Calculated properties

Calculations on TiSi3O8 (space group Cmmm) with PET-OMat-S (machine-learned potential) (remark: without LO-TO splitting) yield an ω_max(Γ) of 875 cm-1.
With r2SCAN, we obtain for rock-salt PbTe (space group Fm-3m) (remark: without LO-TO splitting) an ω_max(Γ) of 30 cm-1. Measurements on PbTe (Fm-3m) find a highest zone-centre phonon of 25.81 cm⁻¹ (rocksalt, single crystal, 100 K, inelastic neutron scattering).
With PBEsol, we obtain for D022 TaNi3 (space group I4/mmm) a D_calc of 12.46 g/cc, an average distance from each atom to its closest neighbor of 2.536 Å, a length of lattice vector a of 3.586 Å, a lattice constant c of 7.402 Å and an average distance from the Ni site to its 12 nearest neighbors of 2.563 Å. As measured, it has a = 3.627, c = 7.455 Å (D022).
With PBEsol, we obtain for HfSnSi2O8 (space group P3) (at 4 GPa) a me* of 0.89 m₀.
Calculations on Li2SnTeO6 (space group R3) with r2SCAN yield a volume of 10 A^3/atom. Measurements on Li2SnTeO6 (Pnn2) find a volume of 10.89 Å³/atom (diffraction).
Calculations on La5AlO9 (space group P3m1) with rSCAN yield a volume of 15 A^3/atom.
With PBE, we obtain for CuO (space group P42/mmc) (-2% [100] uniaxial strain) a volume of 11 A^3/atom. Experimentally, unstrained CuO (C2/c) has a volume of 10.13 Å³/atom (diffraction).
Calculations on CsCl-type CsBr (space group Pm-3m) (+2.4% biaxial strain in the (110) plane, other dimensions held) with PET-OMAD-S (machine-learned potential) yield a softest optical mode frequency at q = 0 (negative if unstable) of 51.61 cm-1.
With PBE, we obtain for FeTaO4 (space group F222) a highest spin moment of any atom of 3.570 Bohr magnetons. As measured, FeTaO4 (P42/mnm) has an ordered moment of 2.96 μB (for Fe, 77 K).
With PBEsol, we obtain for ZnSn3O4 (space group P4mm) (remark: doubtful: it includes the strain energy of another functional's geometry) an enthalpy of formation of -1.2 eV/atom.
Calculations on Hf2CSi (space group R-3m) (at 8 gigapascals) with LDA yield an electronic density of states near the Fermi level (within about 0.2 eV) of 0.323 states/eV per atom.
Calculations on TaRuO4 (space group Cmmm) with PBEsol yield a magnetic moment per atom of 0.1 μB/atom.
Calculations on wurtzite InP (space group P63mc) with PBEsol yield a GH of 31.94 GPa, a Young's modulus (Voigt–Reuss–Hill average) of 82.61 GPa, an elastic stiffness coefficient c11 of 112.9 GPa, an elastic stiffness coefficient c12 of 48.91 GPa and an elastic stiffness coefficient c13 of 36.57 GPa. In the lab, InP (F-43m) shows a shear modulus of 34.3 GPa (isotropic average of measured elastic constants) and a Young's modulus of 86 GPa.
Calculations on TaNbN2 (space group Imm2) with PBEsol (remark: doubtful: it includes the strain energy of another functional's geometry) yield an enthalpy of formation of -1.4 eV/atom.
With LDA, we obtain for a sheet of ZrS2 (uniaxial strain εxx = -0.75%, x ∥ shortest lattice vector) an electron affinity of 5.6 eV.
Calculations on AgPtCu (space group P3m1) with EAM (force field) yield an elastic stiffness coefficient c44 of 40.35 GPa, a νH of 0.346, a speed of sound (longitudinal, polycrystalline) of 3.903 km/s, a transverse sound velocity vt of the polycrystalline aggregate of 1.895 km/s and a ΘD (elastic) of 260.7 K.
Calculations on Sc2InGaO6 (space group P-3m1) (+1.5% [11-20] uniaxial strain) with PBE yield a volume of 13 A^3/atom.
Calculations on Ta5TiC3Si3 (space group Cm) with RPBE yield an electronic density of states near the Fermi level (within about 0.4 eV) of 0.420 states/eV per atom.
Calculations on CoPd (space group P-6m2) with PBEsol yield an enthalpy of formation of 0.1 eV/atom.
With PET-OMat-S (machine-learned potential), we obtain for CoPdNi6 (space group P4/mmm) a softest optical mode frequency at q = 0 (negative if unstable) of 128.2 cm-1.
With GFN1-xTB (tight binding), we obtain for WMoSe4 (space group P-6m2) (+1.5% biaxial strain in the (0001) plane, other dimensions held) a ΔE vs. the undeformed cell of 4.840 meV per atom and an average in-plane stress (tensile positive) of 2.568 GPa.
With PET-OMat-S (machine-learned potential), we obtain for Heusler TiNi2Ga (space group Fm-3m) a volume of 13 A^3/atom. Measurements on it find a volume of 12.71 Å³/atom (diffraction).
With PBEsol, we obtain for BaCdC2O6 (space group R-3m) (with the lattice vectors of BaMgC2O6) a computed Eg of 3.1 eV.
Calculations on MgNi2O4 (space group Fd-3m) (no spin) with LDA (remark: doubtful: it includes the strain energy of another functional's geometry) yield a ΔE relative to the ferromagnetic (FM) start of 70.14 meV per Ni atom.
Calculations on In3PAs2 (space group Imm2) with r2SCAN+rVV10 yield a computed Eg (direct) of 0.413 eV. In the lab, In3PAs2 (alloy, F-43m) shows a band gap of 0.7 eV (0 K, transmission edge and photoluminescence).
With PBEsol, we obtain for Li2FeO3 (space group Cmc21) (biaxially strained by +2% in the (100) plane, cell otherwise fixed) an average distance from each atom to its closest neighbor of 1.827 Å, a minimum distance from Li to its nearest neighbors of 1.982 Å and a maximum distance from Li to its first-shell neighbors of 2.057 Å.
With PBEsol, we obtain for wurtzite CdTe (at 0.5 gigapascals) a computed Eg (direct) of 0.694 eV. Measurements on CdTe (wurtzite, P63mc) find a band gap of 1.53 eV (nanostructure, micro-photoluminescence).
With PBE, we obtain for Ag2CuSn (space group Pm) (+1.2% [010] uniaxial strain) an electronic density of states near the Fermi level (within about 0.2 eV) of 0.293 states/eV per atom and a uniaxial normal stress (compression negative) of 0.635 GPa.
With rSCAN, we obtain for YHg (space group Pm-3m) (remark: doubtful: it includes the strain energy of another functional's geometry) an enthalpy of formation of -0.6 eV/atom.
Calculations on Mo3Ru6Co (space group P3m1) (biaxial ε∥ = -0.75%, (0001) plane) with PET-OMat-S (machine-learned potential) yield a ΔE vs. the undeformed cell of 2.463 meV per atom and an average in-plane stress (tensile positive) of -3.783 GPa.
Calculations on Ti2HfCN2 (space group P3m1) (biaxial ε∥ = -1%, (0001) plane) with TPSS yield an electronic density of states near the Fermi level (within about 0.2 eV) of 0.363 states/eV per atom.
With PBEsol, we obtain for TiNbCrN3 (space group P-3m1) (P-3m1-ordered, unlike-pair fraction 33%) an enthalpy of formation of -1.2 eV/atom.